DFT results

LaZnGa [C2/m] by PBEsol → atomic volume 21.6 A^3/atom
PdSe [Fm-3m] by vdW-DF3-opt2 → atomic volume 18.2 A^3/atom; vs observed: PdSe (P42/mbc): volume = 19.50 Å³/atom (153 K, diffraction)
zinc-blende InSb [F-43m], +1.6% biaxial strain in the (110) plane by PBEsol → atomic volume 35.0 A^3/atom; vs observed: unstrained InSb (F-43m): volume = 33.98 Å³/atom (diffraction)
KVSe2 [P63/mmc] by r2SCAN → atomic volume 21.5 A^3/atom
AuAgBr5 [C2/m], under biaxial strain of -1.6% in the (100) plane by r2SCAN+D3(BJ) → atomic volume 31.2 A^3/atom
C8H18N2S4 [C2/m] by rVV10 → atomic volume 10.8 A^3/atom
Zr3GeO8 [I-42m], [001] axis strained uniaxially by +0.8% by rigid-ion Morse (force field) → atomic volume 11.1 A^3/atom; vs observed: unstrained Zr3GeO8 (I-42m): volume = 10.91 Å³/atom (diffraction)
Ta7TiAu4 [I4mm] by r2SCAN → atomic volume 17.6 A^3/atom
Zr8V [I4/mmm], under biaxial strain of -1.5% in the (001) plane by r2SCAN → atomic volume 21.8 A^3/atom
Sr2Au6In [Fm-3m] by PBEsol → atomic volume 23.1 A^3/atom
ordered Mg0.5Zn0.5Se [P3m1], [0001] axis strained uniaxially by +3% by r2SCAN → atomic volume 24.8 A^3/atom
Sr3Al3Si2SbO14 [P321], -0.75% biaxial strain in the (0001) plane by MACE-MPA-0 (machine-learned potential) → atomic volume 13.0 A^3/atom